GGA-PBEsol gives orthorhombic IrCo3 (space group Cmmm, no. 65) a mean atomic volume of 11.5 Å³/atom.

GGA-PBEsol gives monoclinic Rb6ClBr5 (space group C2/m, no. 12) (biaxial ε∥ = -0.5%, (100) plane) a mean atomic volume of 32.9 Å³/atom.

PET-OMat-S (machine-learned potential) gives HfSi2O6 (space group C222) a mean atomic volume of 17.2 Å³/atom.

vdW-DF-cx predicts that tetragonal niobium tetratelluride (NbTe4) (space group P4/mcc, no. 124) has a mean atomic volume of 29.1 Å³/atom. In the lab, it shows a volume of 27.67 Å³/atom (diffraction).

rigid-ion Morse (force field) predicts that MgO (space group Pm-3n) has a mean atomic volume of 15.0 Å³/atom. Experiment gives MgO (Fm-3m) a volume of 9.28 Å³/atom (77 K, diffraction).

BLYP predicts that rhombohedral indium monoantimonide (InSb) (space group R-3m, no. 166) (P = 2 GPa) has a mean atomic volume of 30.4 Å³/atom. In experiments on InSb (F-43m) at ambient pressure, the volume is 33.98 Å³/atom (diffraction).

r²SCAN predicts that rhombohedral HgRuP2 (space group R3m, no. 160) (P = 6 GPa) has a mean atomic volume of 19.6 Å³/atom.

PBE+U gives CsSrFeO3 (space group Cmce) a mean atomic volume of 18.5 Å³/atom.

r²SCAN+D3(BJ) predicts that purple plague (gold dialuminide) has a mean atomic volume of 17.8 Å³/atom. Experiment gives AuAl2 (Fm-3m) a volume of 18.00 Å³/atom (diffraction).

DFT-LDA gives In3PSb2 (space group I4/mmm) (at 2 GPa) a mean atomic volume of 24.0 Å³/atom.

GGA-PBE predicts that monoclinic ordered Mg0.5Zn0.5O (space group Cm, no. 8) has a mean atomic volume of 12.3 Å³/atom.

DFT-LDA predicts that galena (PbS) (space group Fm-3m) has a mean atomic volume of 24.5 Å³/atom. Experiment gives it a volume of 26.15 Å³/atom (diffraction).

DFT-LDA gives rhombohedral AlBAs2 (space group R3m, no. 160) (uniaxial strain ∥ [0001]: +1.5%) a mean atomic volume of 18.0 Å³/atom.

rigid-ion Morse (force field) predicts that cubic BST 50/50 (BaSrTi2O6) (space group Fm-3m, no. 225) (biaxial ε∥ = -1.2%, (110) plane) has a mean atomic volume of 12.3 Å³/atom.

WC predicts that hexagonal NiMo (space group P-6m2, no. 187) has a mean atomic volume of 13.1 Å³/atom.

r²SCAN+rVV10 gives triclinic Re2O4Cl5 (space group P1, no. 1) a mean atomic volume of 21.3 Å³/atom. Experiment gives it a volume of 22.82 Å³/atom (diffraction).